formula	symmetry	case	functional	remark	result	measured
alpha-LiH2N	I-4, No. 82	under biaxial strain of -4.5% in the (110) plane, other dimensions fixed	PET-MAD-S 1.6 (machine-learned potential)	-	strain energy 7.927 meV atom⁻¹; average in-plane stress (σxx + σyy)/2 (tensile > 0) -4.043 GPa	-
Ag2GaAlTe4	I-4, No. 82	-	PET-MAD-S 1.6 (machine-learned potential)	-	mean atomic volume 30.7 Å³/atom	-
Li2NiAlO4	C2/m, No. 12	under biaxial strain of +0.75% in the (001) plane	DFT-PBEsol	-	longest Ni bond length in the first coordination shell 1.978 Å; relative change in the (001) interplanar spacing -0.507 %	-
Nb2CSi	Pmmn, No. 59	-	DFT-PBE	-	mean atomic volume 14.3 Å³/atom	-
ZrMnGa2	Cmmm	-	DFT-PBE	-	electronic DOS in a window of about ±0.2 eV centered on the Fermi energy 0.596 states/eV per atom; spin polarisation in the vicinity of the Fermi level 2.92 %; largest on-site spin moment 2.716 μB	-
calcite-type MgCO3	-	under biaxial strain of +3% in the (0001) plane, other dimensions fixed	PET-MAD-S 1.6 (machine-learned potential)	-	strain energy 15.92 meV atom⁻¹; average in-plane stress (σxx + σyy)/2 (tensile > 0) 8.551 GPa	-
chalcopyrite MgSiN2	-	-	SCAN	doubtful: it includes the strain energy of another functional's geometry	total energy with respect to the Pna21 structure 32.64 meV atom⁻¹	-
Ni3Co3Al2	P-6m2	-	SevenNet-l3i5 (machine-learned potential)	-	lowest Γ-point phonon frequency excluding acoustic modes (imaginary reported as negative) 81.53 cm-1	-
rock-salt SnSe	-	-	DFT-HSE06	-	theoretical band gap Eg 0.28 eV	SnSe (orthorhombic (GeS-type, Pnma)): band gap 0.99 eV (single crystal, 20 K, x-polarised optical absorption)
BaCd2P2	P-3m1, No. 164	-	PET-OMat-S (machine-learned potential)	-	bulk modulus K 50 GPa	-
Lu12FeNi2Al2	I4/mmm, No. 139	-	DFT-PBE	-	largest on-site spin moment 0.020 μB	-
BN	P-6m2, No. 187	under biaxial strain of +4.5% in the (0001) plane	GFN1-xTB (tight binding)	doubtful	electron band mass 1.59 mₑ	-
VSe2	-	sheet, +1% uniaxial strain along a shortest lattice vector	DFT-r2SCAN	not the ground state; doubtful	electronic DOS in a window of about ±0.2 eV centered on the Fermi energy 0.405 states/eV per atom; spin polarisation in the vicinity of the Fermi level 24.13 %; largest on-site spin moment 1.074 μB	-
HfMoN2	P-6m2, No. 187	-	vdW-DF-cx	-	E_form -1.25 eV/atom	-
Ti4CN3	Cmmm, No. 65	under biaxial strain of +0.8% in the (010) plane	DFT-PBEsol	-	mean atomic volume 9.6 Å³/atom	-
MgCu2TiO4	C2/m, No. 12	under biaxial strain of +2% in the (100) plane	DFT-PBE	-	theoretical band gap Eg 0.98 eV	-
ordered Hf0.25Ti0.75Si	Pmmn, No. 59	-	optB88-vdW	-	electronic DOS in a window of about ±0.4 eV centered on the Fermi energy 0.560 states/eV per atom	-
ordered Hf0.25Zr0.75O2	I-42m, No. 121	external pressure of 3 GPa	DFT-PBEsol	-	lattice parameter a 5.043 Å; c 10.27 Å; theoretical density 7.375 g/cm^3; mean nearest-neighbor separation 2.068 Å; shortest bond length from Hf to its first coordination sphere 2.063 Å; longest Hf bond length in the first coordination shell 2.063 Å	-
K2RhF6	P-3m1, No. 164	-	DFT-PBEsol	-	net magnetic moment μ 0.11 Bohr magnetons per atom	-
ordered Ge0.75Si0.25	P3m1, No. 156	under biaxial strain of -2.25% in the (0001) plane, other dimensions fixed	GFN1-xTB (tight binding)	-	strain energy 14.74 meV atom⁻¹; average in-plane stress (σxx + σyy)/2 (tensile > 0) -4.649 GPa	-
Al3BSb4	R3m	-	DFT (LDA)	-	theoretical band gap Eg 0.00 eV	-
Ba3SrTa2O9	P63/mmc	-2.4% biaxial strain in the (10-10) plane, other dimensions held	DFT-r2SCAN	-	electron band mass 1.18 mₑ	-
MoS2	-	two-dimensional (2D) nanosheet, uniaxial strain εxx = +0.5%, x ∥ shortest lattice vector	MACE-MPA-0 (machine-learned potential)	-	lowest Γ-point phonon frequency excluding acoustic modes (imaginary reported as negative) 252.7 cm-1	-
AlB3N4	Imm2, No. 44	external pressure of 2 GPa	PBE+D3(BJ)	-	lattice parameter a 2.634 Å; lattice constant b 12.07 Å; c 4.703 Å; theoretical density 2.565 g/cm^3; mean nearest-neighbor separation 1.497 Å; shortest bond length from B to its first coordination sphere 1.364 Å	-